Calculated properties

We ran HSE06 hybrid DFT on Ge substituting for As (next to 4 Al) in GaAl2As3 (space group P63mc) (1 in 24) and found that its calculated largest eigenvalue gap in the neighborhood of the Fermi level is 1.488 eV and its calculated electronic gap between occupied and empty levels is 0.000 eV.

We ran optPBE-vdW on a neutral S_Se center (site 2 of 2) in CdZn7S6Se2 (space group P3m1) (48-site supercell) and found that its calculated largest eigenvalue gap in the neighborhood of the Fermi level is 1.387 eV and its calculated electronic gap between occupied and empty levels is 1.387 eV.

When a Br_Cl center in Hg3AsS4Cl (space group P63mc) (substitution level 1/4) is calculated with DD-RSH-CAM, the calculated largest eigenvalue gap in the neighborhood of the Fermi level is 2.918 eV and the calculated electronic gap between occupied and empty levels is 2.918 eV. Measurements on undoped Hg3AsS4Cl (P63mc) find a band gap of 2.41 eV (optical absorption).

We ran HSE06 hybrid DFT on a Te_Se center in Na2H4NiSe2O10 (space group P-1) (substitution level 1/4) and found that its calculated largest eigenvalue gap in the neighborhood of the Fermi level is 4.673 eV, its calculated electronic gap between occupied and empty levels is 4.673 eV, its net spin magnetisation per cell is 4 Bohr magnetons and its largest atomic spin magnetic moment is 1.771 Bohr magnetons.

When Ca substituting for Mg (4-fold site) in Mg2SiO4 (space group Cmc21) (1 in 12) is calculated with HSE06 hybrid DFT, the calculated largest eigenvalue gap in the neighborhood of the Fermi level is 6.524 eV and the calculated electronic gap between occupied and empty levels is 6.524 eV. As measured, undoped Mg2SiO4 (Pnma) has an optical gap of 8.4 eV (optical absorption and reflectivity).

When Ba2ZrTiO6 (space group Fm-3m) is calculated with WC, the calculated largest eigenvalue gap in the neighborhood of the Fermi level is 2.275 eV and the calculated electronic gap between occupied and empty levels is 2.275 eV. Measurements on Ba2ZrTiO6 (alloy, Pm-3m) find a band gap of 3.3 eV (diffuse reflectance).

When GaPSe4 (space group P-42c) is calculated with rVV10, the calculated largest eigenvalue gap in the neighborhood of the Fermi level is 1.139 eV and the calculated electronic gap between occupied and empty levels is 1.139 eV.

We ran HSE06 hybrid DFT on a Se_Br center in a sheet of CaOBr (substitution level 1/8) and found that its calculated largest eigenvalue gap in the neighborhood of the Fermi level is 1.952 eV, its calculated electronic gap between occupied and empty levels is 1.269 eV, its net spin magnetisation per cell is 1 Bohr magnetons and its largest atomic spin magnetic moment is 0.706 Bohr magnetons.

When BaGe7P12 (space group R-3) is calculated with HSE06 hybrid DFT, the calculated largest eigenvalue gap in the neighborhood of the Fermi level is 1.669 eV and the calculated electronic gap between occupied and empty levels is 1.669 eV. In experiments on it, the band gap is 1.6 eV (powder, diffuse reflectance).

When a Fe_Sb center (next to 3 Se and 3 Te) in Sb2Se2Te (space group R3m) (substitution level 1/14) is calculated with HSE06 hybrid DFT, the calculated largest eigenvalue gap in the neighborhood of the Fermi level is 0.707 eV, the calculated electronic gap between occupied and empty levels is 0.707 eV, the net spin magnetisation per cell is 5 Bohr magnetons and the largest atomic spin magnetic moment is 3.878 Bohr magnetons.

When In5Al3As4Sb4 (space group R3m) is calculated with HISS, the calculated largest eigenvalue gap in the neighborhood of the Fermi level is 0.376 eV and the calculated electronic gap between occupied and empty levels is 0.376 eV.

When a neutral V_Se center (site 2 of 6) in Na2In2GeSe6 (space group Cc) (44-site supercell) is calculated with r2SCAN meta-GGA, the calculated largest eigenvalue gap in the neighborhood of the Fermi level is 2.002 eV and the calculated electronic gap between occupied and empty levels is 2.002 eV. In experiments on undoped Na2In2GeSe6 (Cc), the band gap is 2.47 eV (powder, UV-vis-NIR diffuse reflectance).